Calculated properties

MnCdO2 in P4/mmm, on the lattice of MgCdO2; PBE; density of states within about 0.2 eV of the Fermi level: 0.107 states/eV per atom; spin polarisation near the Fermi level: 82.02 %; largest spin moment on one atom: 4.479 μB
AgMg₂Li in Fm3̄m, No. 225; PBE; density of states within about 0.2 eV of the Fermi level: 0.343 states/eV per atom; mean Fermi velocity: 10.37 10⁵ m/s; shear modulus (Hill average): 25.87 GPa; Young's modulus (Hill average): 65.32 GPa; elastic constant C11: 62.09 GPa; elastic constant C12: 37.65 GPa
VTaCN in P3m1; PBE; density of states within about 0.2 eV of the Fermi level: 0.656 states/eV per atom; mean Fermi velocity: 2.900 10⁵ m/s
NbFeO₂Se₂ in Cmmm, No. 65, on the lattice of AlNbO2Se2; revPBE (remark: doubtful); density of states within about 0.2 eV of the Fermi level: 0.494 states/eV per atom
α-Sn in Fd3̄m, No. 227; r2SCAN+SOC (remark: doubtful); density of states within about 0.2 eV of the Fermi level: 0.035 states/eV per atom
InNiPdCu in F4̄3m, No. 216; PBE; density of states within about 0.2 eV of the Fermi level: 0.537 states/eV per atom; mean Fermi velocity: 5.989 10⁵ m/s
Pb2Si3C2Ge3 in R3m; LDA; density of states within about 0.2 eV of the Fermi level: 0.208 states/eV per atom
Cu; PBEsol; density of states within about 0.2 eV of the Fermi level: 0.297 states/eV per atom; mean Fermi velocity: 10.96 10⁵ m/s; melting point: 1391 K [lab value: melting point = 1358 K (CRC Handbook value)]
W₂SbP₂ in P6₃/mmc, No. 194; LDA (VWN); density of states within about 0.2 eV of the Fermi level: 0.690 states/eV per atom
Sn₂Ru in I4/mcm, No. 140, at 20 GPa; PBE; density of states within about 0.2 eV of the Fermi level: 0.560 states/eV per atom
GaCr₃O in Pm3̄m, No. 221; PBEsol; density of states within about 0.2 eV of the Fermi level: 0.961 states/eV per atom
NbZrPb₂O₆ in P4mm, No. 99; PBEsol; density of states within about 0.2 eV of the Fermi level: 0.282 states/eV per atom; energy relative to the P4/mmm structure: -8.51 meV/atom
Cu₂Ag₂PBr in P4mm, No. 99, on the lattice of Ag2Cu2PCl; r2SCAN (remark: doubtful: it relaxed to a cell whose proportions differ from the given one's by over 8%); density of states within about 0.2 eV of the Fermi level: 0.110 states/eV per atom
ordered Mo₃Ga₀.₅Al₀.₅ in Pm3̄, No. 200; PBEsol; density of states within about 0.2 eV of the Fermi level: 0.444 states/eV per atom
AuCuIn2Sn4 in P-3m1; PBEsol; density of states within about 0.2 eV of the Fermi level: 0.363 states/eV per atom
NiRhAsBi in P3m1; SCAN; density of states within about 0.2 eV of the Fermi level: 0.624 states/eV per atom; mean Fermi velocity: 5.298 10⁵ m/s